tetragonal BePbSb2 (I-42d, No. 122) by HSE => calculated band gap 0.00 eV
monoclinic KAuCl4 (P2_1/c, No. 14), Mg atom occupying an Au lattice site (site 1 of 2), substitution level 1/4 by HSE => calculated widest gap near the Fermi level 2.590 eV, calculated gap between filled and empty levels 2.365 eV, net spin moment of the cell 1 μB, largest spin moment on one atom 0.438 μB
Ag (Fm-3m), (311) surface, 4.9 Å film by DFT-LDA => density of states within about 0.2 eV of the Fermi level 0.308 states/eV per atom
CoPt7 (Fm-3m), Mn substituting for Co, 1 in 4 by r²SCAN => lattice constant a 7.830 Å, mean distance from the doped site to its 12 nearest neighbours 2.783 Å, change in volume per atom 0.366 %
rhombohedral Mg3N2 (11-20) surface (R-3c, No. 167), thickness t = 5.4 Å by BEEF-vdW => calculated smallest direct gap 0.209 eV [experiment: bulk Mg3N2 (Ia-3): band gap = 2.8 eV]
GeO, F atom occupying an O lattice site in a sheet, substitution level 1/16 by HSE (remark: doubtful) => work function 4.37 eV
Ga3PAs2 (Cmc21), (110) surface, 11.6 Å film by optB88-vdW => calculated band gap 1.28 eV
orthorhombic HfNiP (Pnma, No. 62) by r2SCAN+rVV10 => volume 13.6 Å³ per atom